Computed values

1. Na2NBr (P-6m2): GGA-PBEsol ΔEf -0.8 eV atom⁻¹
2. AlLuSc2O6 (R3): SevenNet-l3i5 (machine-learned potential) mean atomic volume 11 Å3/atom
3. NiTiGe2 (Pmn2_1): GGA-PBE DOS within ~0.2 eV of EF 0.494 states/eV per atom
4. AgNa5Te3 (P-62m): LAK computed Eg (direct) 1.307 eV
5. ordered Mg0.5Cd0.5Te (P3m1): GGA-PBE mean atomic volume 35 Å3/atom
6. PdPtSi2 (P4/mmm): PET-OMat-S (machine-learned potential) (remark: without LO-TO splitting) highest phonon wavenumber at q = 0 (without LO–TO splitting) 302 cm-1
7. WSeO6 (P2_1), in the WMoO6 lattice: GGA-PBEsol (remark: doubtful: the gap is so narrow that the bands may be crossed or inverted) computed energy gap 0.1 eV
8. PbSiGe2 (R3m), -3% uniaxial deformation along [1-100]: PET-OMat-S (machine-learned potential) strain energy 4.588 meV per atom, uniaxial stress σ (positive in tension) -1.791 GPa
9. PbF2 (Fm-3m), biaxially strained by -2.4% in the (001) plane: GGA-PBE hole conductivity effective mass (directional harmonic mean) 3.761 m_0, strain energy 7.537 meV per atom, average in-plane stress (σxx + σyy)/2 (tensile > 0) -2.573 GPa
10. scacchite (MnCl2) (R-3m): vdW-DF-C09 (remark: not the ground state) compression modulus 30 GPa [measured: bulk modulus 17.8 GPa]
11. Sc2O3 (R-3c): GGA-PBE lowest Γ-point phonon frequency excluding acoustic modes (imaginary reported as negative) 194.8 cm-1, average ε∞ 4.777, orientationally averaged refractive index in the long-wavelength limit 2.186, signed birefringence (nε − nω) -0.083 [measured: Sc2O3 (Ia-3): electronic permittivity 3.96 (square of refractive index), refractive index 1.96 (polycrystal, at 1060 nm)]
12. ordered ZnS0.875Se0.125 (P3m1): GGA-PBEsol computed energy gap 1.5 eV
13. HfN (P6_3/mmc), -0.8% uniaxial deformation along [0001]: GGA-PBE average strain perpendicular to the loading direction 0.148 %
14. HfGe2SiO8 (Pmmm): GGA-PBE mean atomic volume 10 Å3/atom
15. TaTi3Se8 (P-3m1): DFT-LDA mean atomic volume 20 Å3/atom
16. CoFe7 (Im-3m): GGA-PBEsol magnetic moment 2.2 Bohr magnetons per atom